Computed values

With r²SCAN, we obtain for orthorhombic strontium gallium hafnium oxide SrGa₂HfO₆ [Imm2] a ΔEf of -2.71 eV per atom. With PBE+D3(BJ), we obtain for tetragonal BiBrO [P4/nmm] (biaxial ε∥ = +2.4%, (001) plane) a cell volume per atom of 21.1 A^3/atom. As measured, unstrained BiBrO (P4/nmm) has a volume of 20.64 Å³/atom (diffraction). With r2SCAN+rVV10, we obtain for monoclinic GeSi₃ [C2] (remark: doubtful: it includes the strain energy of another functional's geometry) a ΔEf of 0.18 eV per atom. Calculations on trigonal CGeO₈Si₂ [P3] (external pressure of 15 GPa) with GGA-PBE yield a direction-averaged hole mass mh (harmonic mean) of 1.732 m0. Calculations on tetragonal O₄SiSn [P4̄2₁m] with rigid-ion Morse (force field) yield a cell volume per atom of 10.1 A^3/atom. With GGA-PBEsol, we obtain for tetragonal cadmium mercury sulfide CdHgS₂ [P4̄m2] ([110]–[001] shear strain: +6.75%) a lowest optical-branch frequency at the BZ center (negative for an imaginary mode) of 34.77 cm^-1. With vdW-DF, we obtain for CdMgSSe [P3m1] a calculated band gap Eg of 1.23 eV. Calculations on monoclinic cobalt copper telluride CoCuTe₃ [C2/m] (biaxial ε∥ = +2%, (001) plane) with rev-vdW-DF2 yield a longest Co bond length in the first coordination shell of 2.615 Å and an ε⊥ (normal to the (001) plane) of -2.425 %. Calculations on PtNi3Si4 [Pm] with PET-OMat-S (machine-learned potential) yield a cell volume per atom of 13.0 A^3/atom. Calculations on orthorhombic Ge₅Si [Imm2] (biaxial ε∥ = +0.75%, (001) plane) with GFN1-xTB (tight binding) yield a cell volume per atom of 24.1 A^3/atom. With CHGNet 0.3.0 (machine-learned potential), we obtain for tetragonal praseodymium copper oxide Pr₂CuO₄ [I4/mmm] (-3% axial strain in the [100] direction) a strain energy per atom of 4.684 meV atom⁻¹ and a σ (uniaxial, tension positive) of -3.679 GPa. With rev-vdW-DF2, we obtain for Pb2TiNbO6 [P4/mmm] (at 10 GPa) a cell volume per atom of 12.5 A^3/atom. With GGA-PBEsol, we obtain for trigonal magnesium zinc oxide MgZn₃O₄ [P3m1] (biaxial ε∥ = -2%, (0001) plane) (remark: doubtful) a mean high-frequency relative permittivity of 4.472. Calculations on orthorhombic aluminum tin oxide Al₂SnO₅ [Pnma] with rigid-ion Morse (force field) yield an incompressibility of 143 GPa. Calculations on a two-dimensional crystal of Bi₂Se₂Te (biaxial in-plane strain ε = +1%) with HSE06@PBE yield an ionization potential (IP) of 6.32 eV. With MACE-MPA-0 (machine-learned potential), we obtain for cubic copper cobalt telluride CuCo₂Te₄ [Fd3̄m] an incompressibility of 71 GPa. Calculations on zinc-blende GeSi (biaxial ε∥ = -0.8%, (001) plane) with PET-MAD-S 1.6 (machine-learned potential) yield a strain energy per atom of 1.018 meV atom⁻¹ and a mean in-plane stress σ∥ (positive = tensile) of -1.012 GPa. With GGA-PBE, we obtain for orthorhombic niobium zirconium vanadium nitride NbZrVN₃ [Fmm2] an average DOS within approximately ±0.4 eV of the Fermi level of 0.468 states/eV per atom and a maximum local spin moment of 1.037 μB. With GGA-PBE, we obtain for Ti8Si5Ge3 [Pm] (remark: doubtful: it includes the strain energy of another functional's geometry) a ΔEf of -0.50 eV per atom. Calculations on the gallium arsenide GaAs (-1% axial strain in the [001] direction) with Tersoff (force field) yield a cell volume per atom of 22.5 A^3/atom. As measured, unstrained GaAs (F-43m) has a volume of 22.59 Å³/atom (diffraction). With GGA-PBEsol, we obtain for monoclinic magnesium zinc oxide MgZnO₂ [Pm] ([001]–[010] shear strain: +2.25%) a static relative permittivity of 7.6. With EAM (force field), we obtain for hexagonal Ta-W-Co compound TaWCo₆ [P6̄m2] a cell volume per atom of 12.2 A^3/atom. Calculations on Cd2ZnS2Se [Imm2] (-3.6% uniaxial strain along [010], other dimensions held) with GGA-PBEsol yield a lowest optical-branch frequency at the BZ center (negative for an imaginary mode) of 47.81 cm^-1. With GGA-PBE, we obtain for body-centered cubic V an average DOS within approximately ±0.2 eV of the Fermi level of 1.715 states/eV per atom, a ⟨vF⟩ of 4.082 10⁵ m/s, an unscreened plasma energy averaged over polarisation directions of 8.406 eV and a ρ0λ averaged over transport directions of 3.376 10⁻¹⁶ Ω m². In experiments on V (Im-3m), the plasma energy is 5.2 eV.